| formula | space group | measured | functional | result |
|---|---|---|---|---|
| hexagonal YCo4B | #191 | saturation moment per atom = 0.45 μB (4.2 K, magnetization isotherms up to 9 T) | PBE | net magnetization 0.61 Bohr magnetons per atom |
| orthorhombic KAg2P | #70 | - | r²SCAN+rVV10 | frequency of the softest optical mode at the Brillouin-zone center 36 cm⁻¹; highest phonon frequency at Γ with the non-analytical term correction 436 cm⁻¹ |